GGA-PBEsol predicts that zinc hexathiohypodiphosphate (space group No. 12) has a ΔHf of -0.44 eV per atom.
rVV10 gives malayaite (CaSnSiO₅) a cell parameter a of 6.748 Å, a lattice parameter b of 9.024 Å, a unit cell dimension c of 7.224 Å and a lattice angle β of 113.32 °. In the lab, it shows a = 6.668 Å (X-ray diffraction, on the paper's own axes).
rev-vdW-DF2 gives Li2ZrF6 (space group P-31m) a cell parameter a of 4.994 Å and a unit cell dimension c of 4.666 Å. Experimentally, it has a = 4.98, c = 4.66 Å (diffraction).
HSE06, corrected for spin-orbit coupling predicts that BaSnS2 (space group P21/c) has a ΔHf of -1.42 eV per atom.
r²SCAN+D3 predicts that Ruddlesden-Popper distrontium titanate (space group No. 139) has a cell parameter a of 3.875 Å and a unit cell dimension c of 12.542 Å. Experiment gives Sr2TiO4 (I4/mmm) a = 3.88, c = 12.6 Å (K2NiF4 type, X-ray diffraction).
PBEsol, at 300 K with vibrations, on the crystal relaxed again in that gives YAl2 (space group Fd-3m) a V/N of 20.1 A^3/atom.
HSEsol gives BIBO (BIBO) a G_iso of 30.2 GPa, an E (polycrystalline average) of 75.6 GPa, a ν_iso of 0.252, an elastic stiffness coefficient c11 of 209 GPa, an elastic stiffness coefficient c12 of 68.7 GPa and an elastic stiffness coefficient c13 of 66.7 GPa.
B3LYP predicts that olivine dicobalt silicate has a cell parameter a of 10.402 Å, a lattice parameter b of 6.066 Å and a unit cell dimension c of 4.818 Å. Experiment gives it a = 10.287, b = 5.989, c = 4.778 Å (55 K, diffraction, on the paper's own axes).
r²SCAN+rVV10 predicts that Na3WO4Cl (space group P4/nmm) has a V/N of 16.1 A^3/atom. As measured, it has a volume of 16.83 Å³/atom (293 K, diffraction).
HSE06 with spin-orbit coupling predicts that Sr-åkermanite (Sr2MgSi2O7) (space group P-421m) (on the r2SCAN structure) has a calculated direct gap Eg^dir of 6.62 eV.
revPBE gives monoclinic potassium hexafluoroyttrate a cell parameter a of 6.540 Å, a lattice parameter b of 6.761 Å, a unit cell dimension c of 11.419 Å and a lattice angle β of 124.47 °. As measured, it has a = 6.338, b = 6.543 Å (single crystal, single-crystal X-ray diffraction, on the paper's own axes).
GGA-PBE gives magnesium dibromide (space group No. 164) a ΔHf of -1.51 eV per atom. In the lab, it shows a formation enthalpy of -517 kJ/mol (trigonal).
revPBE gives Sr₃Cr₂O₈ (space group No. 166) a net magnetization of 0.15 Bohr magnetons per atom. Experiment gives Sr3Cr2O8 (monoclinic, orbitally ordered, C2/c) a saturation moment per atom of 0.1515 μB (single crystal, in a saturating field, 1.5 K, pulsed high-field magnetisation).
LDA predicts that Ba₃Ta₂Se₉ (space group No. 14) has a V/N of 26.5 A^3/atom. In experiments on it, the volume is 28.37 Å³/atom (273 K, diffraction).
revPBE predicts that CdCl2-type nickelous chloride (remark: it relaxed far from the starting structure; of the electrons alone, at long wavelengths) has a refractive index n of 1.87 and a birefringence magnitude of 0.624.
vdW-DF-cx gives GdAgGe (space group No. 189) a net magnetization of 2.34 Bohr magnetons per atom.
MS2 gives Cu₃SbSe₄ (space group No. 121) a bulk modulus B0 of 65 GPa.
BEEF-vdW gives A15 V₃Ir a cell parameter a of 4.788 Å. In the lab, V3Ir (Pm-3n) shows a = 4.788 Å (A15).
r²SCAN0 gives magnesium monoxide (space group No. 225) a V/N of 9.1 A^3/atom. In the lab, it shows a volume of 9.34 Å³/atom (diffraction).
GGA-PBE predicts that brown phase BaNd₂CuO₅ has a ΔHf of -2.55 eV per atom.
revTPSS predicts that beta-cobalt monoaluminide has a V/N of 11.2 A^3/atom.
HSE06+D3 predicts that NaCl-type lithium hydride has a cell parameter a of 3.849 Å. When it is measured, a = 4.083 Å (298 K, X-ray diffraction).
r²SCAN+D4 predicts that disodium trititanate (space group No. 11) has a ΔHf of -3.06 eV per atom. Experimentally, it has a formation enthalpy of -850 kcal/mol (298 K).
HSE predicts that chalcopyrite zinc germanium diphosphide has an elastic stiffness coefficient c33 of 133 GPa, an elastic stiffness coefficient c44 of 68.8 GPa and an elastic stiffness coefficient c66 of 67.0 GPa.
LAK predicts that diamond-cubic Ge (space group Fd-3m) has a cell parameter a of 5.789 Å. In the lab, it shows a = 5.658 Å (diamond, table headed low temperature).
revPBE+D3 predicts that La2Zr2O7 (space group Fd-3m) has a V/N of 14.3 A^3/atom. Measurements on it find a volume of 14.35 Å³/atom (diffraction).
PBE0 predicts that CsHoZnTe₃ (space group No. 63) has a V/N of 36.9 A^3/atom. In experiments on it, the volume is 35.31 Å³/atom (153 K, diffraction).
MS2 predicts that B2 IrAl has a ΔHf of -0.94 eV per atom. In the lab, it shows a formation enthalpy of -185.5 kJ/mol (powder, direct synthesis calorimetry).
AM05 predicts that cubic rubidium tetrahydridoborate (space group No. 216) has a bulk modulus B0 of 11 GPa. Experimentally, RbBH4 (Fm-3m) has a bulk modulus of 14.5 GPa.
evGW0 predicts that magnesium monosulfide (space group No. 216) (using the r²SCAN-relaxed structure) has a calculated direct gap Eg^dir of 5.77 eV.
r²SCAN gives lanthanum oxysulphate (space group No. 15) a ΔHf of -2.97 eV per atom.
r²SCAN0 gives B11 ZrAg (space group P4/nmm) a V/N of 19.9 A^3/atom. In experiments on ZrAg (P4/nmm), the volume is 19.85 Å³/atom (diffraction).